Calculated properties

Q: What does DFT (PBE) give for B substituting for Sn in zinc-blende SnC (F-43m) (25% B)?
A: The lattice parameter a is 4.769 Å, the doped-site bond distance d_avg, averaged over the 4 nearest neighbours is 1.748 Å and the lattice volume change on a per-atom basis is -17.19 %.

Task: estimate the DFT (PBE) result for Cd substituting for Ag in Ag (Fm-3m) (1 in 27).
Answer: lattice parameter a 4.157 Å, doped-site bond distance d_avg, averaged over the 12 nearest neighbours 2.950 Å and lattice volume change on a per-atom basis 0.497 %

Task: estimate the r2SCAN meta-GGA result for ilmenite-type cadmium metastannate.
Answer: lattice parameter a 5.476 Å, lattice constant c 15.02 Å, ρ 7.129 g cm⁻³, mean nearest-neighbor separation 2.087 Å and minimum nearest-neighbour distance 2.051 Å
Measurements on it find a = 5.453, c = 14.96 Å. Measurements on CdSnO3 (perovskite type, Pnma) find a density of 7.615 g/cm³ (X-ray cell volume).

Task: estimate the DFT (PBEsol) result for Cs2FCl (R-3m, No. 166) (-1.2% biaxial strain in the (0001) plane, indexed on the ordered cell).
Answer: lattice parameter a 4.427 Å and lattice constant c 22.82 Å

Task: estimate the DFT (PBEsol) result for KO4Br (I41/a).
Answer: lattice parameter a 5.515 Å and lattice constant c 13.00 Å

Task: estimate the DFT (PBEsol) result for HgZnTe2 (R3m).
Answer: lattice parameter a 4.447 Å, lattice constant c 21.85 Å, ρ 6.938 g cm⁻³, mean nearest-neighbor separation 2.680 Å and minimum nearest-neighbour distance 2.627 Å

Q: What does DFT (PBE) give for a Pb dopant on an In site (PbIn) in inverse perovskite Sc3InN (dopant: Pb, 25%)?
A: The lattice parameter a is 4.474 Å, the doped-site bond distance d_avg, averaged over the 12 nearest neighbours is 3.180 Å and the lattice volume change on a per-atom basis is 0.267 %.

Q: What does DFT (PBE) give for a Sn dopant on an Al site (SnAl) in wurtzite aluminium nitride (P63mc, No. 186) (1 out of 18)?
A: The lattice parameter a is 3.154 Å, the lattice constant c is 5.094 Å, the doped-site bond distance d_avg, averaged over the 4 nearest neighbours is 2.173 Å and the lattice volume change on a per-atom basis is 3.223 %.

Task: estimate the rev-vdW-DF2 result for a Nb dopant on a Pb site (NbPb) in TiPbS2Se2 (P3m1, No. 156) (1 out of 4).
Answer: lattice parameter a 3.668 Å, doped-site bond distance d_avg, averaged over the 6 nearest neighbours 2.540 Å and lattice volume change on a per-atom basis -0.026 %

Task: estimate the DFT (PBE) result for ordered Ge0.25Si0.75 (P21/m, No. 11).
Answer: lattice parameter a 6.758 Å, unit cell dimension b 3.904 Å and lattice constant c 12.89 Å

Q: What does DFT (PBE) give for a Pt dopant on a Ni site (PtNi) (next to 4 Co, 6 Cu and 2 Ni) in CoNiCu2 (Cm, No. 8) (dopant: Pt, 25%)?
A: The lattice parameter a is 8.462 Å, the unit cell dimension b is 2.537 Å, the lattice constant c is 8.889 Å, the doped-site bond distance d_avg, averaged over the 12 nearest neighbours is 2.584 Å and the lattice volume change on a per-atom basis is 3.175 %.

Task: estimate the DFT (PBE) result for PbSnSTe (R3m, No. 160).
Answer: lattice parameter a 4.388 Å, lattice constant c 21.60 Å, ρ 6.716 g cm⁻³, mean nearest-neighbor separation 3.020 Å and minimum nearest-neighbour distance 2.959 Å